Simulation summary

Within r2SCAN, TaAlB4 (Immm) is found to have a shortest B–B bond length of 1.71 Å, a distance between the nearest aluminum and boron atoms of 2.40 Å and a distance between the nearest tantalum and boron atoms of 2.41 Å.
Within r2SCAN, Ag1 Pt2 Sr2 (C2/c, monoclinic) is found to have a shortest Pt–Pt bond length of 2.67 Å, a distance between the nearest platinum and silver atoms of 2.76 Å and a distance between the nearest strontium and platinum atoms of 3.10 Å.
Within r2SCAN, Na2Ca4ZrNbSi4O17F (P21) is found to have an effective electron mass in the b direction of 40 m0.
MgRu3B4 (Cmcm) was studied in r2SCAN, where its imaginary part of the dielectric constant due to interband transitions at 3 eV equals 15 and its imaginary part of the dielectric constant due to interband transitions at 5 eV equals 11.
Ge1 La2 Ni2 Si1 (P-6m2, hexagonal) was studied in r2SCAN, where its abs(CQ) for Ge equals 5.98 MHz, its highest Ge NQR frequency equals 0.997 MHz, its zz component of the Si electric-field-gradient tensor in its principal axis system equals 0.25 ×10²¹ V/m² and its silicon electric field gradient (EFG) asymmetry parameter equals 0.00.
Within r2SCAN+rVV10, barium triselenide (P4mm, tetragonal) is found to have a V/N of 28.9 Å³/atom. As measured, BaSe3 (P-421m) has a volume of 28.15 Å³/atom (diffraction).
Ag2 Br6 Mn1 Sn1 (R-3, rhombohedral) was studied in r2SCAN+U+rVV10 shifted to the HSE06 gap, where its static refractive index n(0) equals 2.20, its high-frequency relative permittivity equals 4.84, its index of refraction at 589 nm equals 2.32, its optical anisotropy Δn in the long-wavelength limit equals 0.022, its birefringence value (Δn) at λ = 589 nm equals 0.028 and its Abbe number equals 13.
Cd1 Dy2 Te4 (Fd-3m, cubic) was studied in HSE06 (remark: 4f levels left out), where its calculated Eg^dir equals 0.59 eV.
Within r2SCAN, Au3 In1 Sb1 (Cmcm, orthorhombic) is found to have an imaginary part of the dielectric constant due to interband transitions at 3 eV of 10 and an imaginary part of the dielectric constant due to interband transitions at 5 eV of 5.1.
Within r2SCAN, Ge2 La1 Mg1 Pt2 (P-3m1, trigonal) is found to have a V/N of 19.5 Å³/atom.
Within HSE06, Br5 Cs3 Mn1 (I4/mcm, tetragonal) is found to have a calculated Eg^dir of 4.94 eV.
ordered LaTe0.75S0.25 (Cmmm, orthorhombic) was studied in r2SCAN+rVV10, where its formation enthalpy equals -1.97 eV atom⁻¹.
Within r2SCAN, Co2 Mn1 Mo1 (Fm-3m, cubic) is found to have a distance between the nearest manganese and cobalt atoms of 2.54 Å and a distance between the nearest molybdenum and cobalt atoms of 2.54 Å.
K1 Li1 O1 (Cmce, orthorhombic) was studied in r2SCAN, where its 44 component of the elastic stiffness tensor in Voigt notation equals 48.9 GPa, its 55 component of the elastic stiffness tensor in Voigt notation equals 8.1 GPa and its 66 component of the elastic stiffness tensor in Voigt notation equals 1.1 GPa.
Within r2SCAN, Al1 At1 Ca1 O6 (P-31c, trigonal) is found to have an abs(CQ) for Al of 1.09 MHz, a highest Al NQR frequency of 0.328 MHz, a zz component of the At electric-field-gradient tensor in its principal axis system of 5.00 ×10²¹ V/m², an astatine electric field gradient (EFG) asymmetry parameter of 0.00, a zz component of the O electric-field-gradient tensor in its principal axis system of 13.8 ×10²¹ V/m² and an oxygen electric field gradient (EFG) asymmetry parameter of 0.31.
Within r2SCAN+rVV10, Ag2 Cl4 Cs1 Tl1 (I222, orthorhombic) is found to have an average Bader volume of Cs of 33.5 Å³, an average Bader volume of Tl of 31.2 Å³, an average Bader volume of Ag of 24.4 Å³ and an average Bader volume of Cl of 29.9 Å³.